formula  symmetry  case  observed  functional  remark  result
beta-Si₃N₄  -  C substituting for N (C_N) (site 1 of 2), substitution level 1/16  -  PBEsol  -  substitution energy 3.8 eV
Lu₂O₃  -  (0001) slab, thickness of about 12 Å, with substitution of the outermost O by Se  -  LDA  -  electron affinity 5.1 eV
HgSO₄(100)  #31  thickness t = 16.4 Å  bulk HgSO4 (Pmn21): band gap = 4.13 eV (298 K, UV-Vis-NIR transmittance)  r2SCAN  -  theoretical bandgap energy 1.9 eV
Pd₂GeSi(001)  #11  thickness t = 6.3 Å  -  LDA  -  density of states within about 0.2 eV of the Fermi energy 0.599 states/eV per atom
Cu  -  substitutional W (W_Cu), substitution level 1/27  -  PBEsol  -  density of states within about 0.4 eV of the Fermi energy 0.477 states/eV per atom
Al₂InGaO₆  #146  -  -  PBEsol  -  a 5.035 Å; c-axis lattice parameter 13.42 Å
NaLiCl₂(112̄0)  #166  thickness t = 9.4 Å  -  PBEsol  -  average nearest-neighbour interatomic distance 2.507 Å; film thickness measured between the outermost atomic centers 7.614 Å; separation of the closest pair of atoms 2.345 Å
RuPdSi2  P21  (001) surface, 9.4 Å film  -  PET-OMAD-S (machine-learned potential)  -  surface energy per unit area 1.9 J/m2
CuGaSeS  #123  -  -  PBE  doubtful: it includes the strain energy of another functional's geometry  CuGaSe₂–CuGaS₂ mixing energy (P4/mmm endmembers as reference) 2.346 meV/atom
SnGeN₂(010)  #46  thickness t = 11.7 Å  -  LDA  doubtful: it includes the strain energy of another functional's geometry  surface energy per unit area 1.3 J/m2
CdZnSiO₄  #24  P substituting for O (P_O) (site 2 of 2), substitution level 1/16  -  revTPSS  -  total spin moment ms of the cell 1 μB; maximum local spin moment 0.336 μB
TlGaSeTe  R3m  sheet, 4 layers  -  PBE+D3(BJ)  -  energy of cleavage 0.4 J/m2